Computed values

With HSE12s, we obtain for TiAl5 in C2/m a mean atomic volume of 16 A^3/atom.

With r2SCAN, we obtain for In3AlP3As in Cm a mean atomic volume of 25 A^3/atom.

With HSEsol+SOC, we obtain for ScRhGa in P-6m2 a mean atomic volume of 16 A^3/atom.

With r2SCAN, we obtain for ScZrAuZn in P4mm a mean atomic volume of 19 A^3/atom.

With PBEsol, we obtain for GeP2 in Pa-3 (at 16 GPa) a mean atomic volume of 15 A^3/atom.

With AM05, we obtain for Mg4ZnO5 in R-3m (under an applied pressure of 3 GPa) a mean atomic volume of 9 A^3/atom.

With CHGNet 0.3.0+D3(BJ) (machine-learned potential), we obtain for ilmenite-type magnesium metagermanate a mean atomic volume of 10 A^3/atom. In experiments on it, the volume is 9.67 Å³/atom (diffraction).

With HSE06, we obtain for Cu5InF8 in I-4 a mean atomic volume of 13 A^3/atom.

With r2SCAN, we obtain for Hf2ZrIn9 in Fmmm a mean atomic volume of 22 A^3/atom.

With r2SCAN, we obtain for TiTa2NbC2 in Pm a mean atomic volume of 14 A^3/atom.

With HISS, we obtain for LaScGa2 in P4/mmm (uniaxial [001] strain of +0.5%) a mean atomic volume of 23 A^3/atom.

Calculations on CuAu2PdIn in P3m1 with PBEsol yield a mean atomic volume of 18 A^3/atom.

With PBEsol, we obtain for beta-Co2As2O7 in C2/m (at 10 GPa) a mean atomic volume of 11 A^3/atom. In the lab, Co2As2O7 (P-1) at ambient pressure shows a volume of 11.81 Å³/atom (295 K, diffraction).

With vdW-DF-C09, we obtain for NaCuZnSnSe4 in I-4 a mean atomic volume of 26 A^3/atom.

With GFN1-xTB (tight binding), we obtain for B5N4As in I-4 a mean atomic volume of 7 A^3/atom.

Calculations on MgCdSSe in P4/mmm with PET-MAD-S 1.6 (machine-learned potential) yield a mean atomic volume of 21 A^3/atom.

With MACE-MPA-0 (machine-learned potential), we obtain for Nb2Ru3Co in R-3m a mean atomic volume of 15 A^3/atom.

With HSE06, we obtain for Ge5C in P21 a mean atomic volume of 17 A^3/atom.

With r2SCAN, we obtain for CoAl in P4/mmm a mean atomic volume of 11 A^3/atom.

With vdW-DF2, we obtain for Na2YInO4 in P2/m a mean atomic volume of 14 A^3/atom.

Calculations on Ir2Al3 in I4/mmm with BEEF-vdW yield a mean atomic volume of 14 A^3/atom.

Calculations on GaAl4As5 in I-4m2 with GFN1-xTB (tight binding) yield a mean atomic volume of 22 A^3/atom.

With HSE06, we obtain for α′-Ag3In in Pm-3m a mean atomic volume of 19 A^3/atom. Measurements on Ag3In (Pm-3m) find a volume of 17.79 Å³/atom (diffraction).

Calculations on In3GaP4 in Pmm2 with r2SCAN+D3(BJ)-ATM yield a mean atomic volume of 24 A^3/atom.

With PBEsol+D3(BJ), we obtain for cubic cadmium peroxide in Pa-3 a mean atomic volume of 12 A^3/atom.

Calculations on TiSnS4 in P-3m1 (+1.5% biaxial strain in the (0001) plane) with rev-vdW-DF2 yield a mean atomic volume of 22 A^3/atom.

Calculations on Ca2ScBiO6 in R-3 with optB88-vdW yield a mean atomic volume of 13 A^3/atom.

With BEEF-vdW, we obtain for K2AlInTe4 in I-42m a mean atomic volume of 36 A^3/atom.

With HSE06, we obtain for ZnPd2Cu in Fm-3m (+0.8% biaxial strain in the (110) plane) a mean atomic volume of 14 A^3/atom.

With rVV10, we obtain for C5N4 in R3c a mean atomic volume of 14 A^3/atom.

With Stillinger-Weber (force field), we obtain for CdZnSeTe in R3m a mean atomic volume of 28 A^3/atom.

Calculations on V2NAs in P63/mmc with PBEsol yield a mean atomic volume of 11 A^3/atom.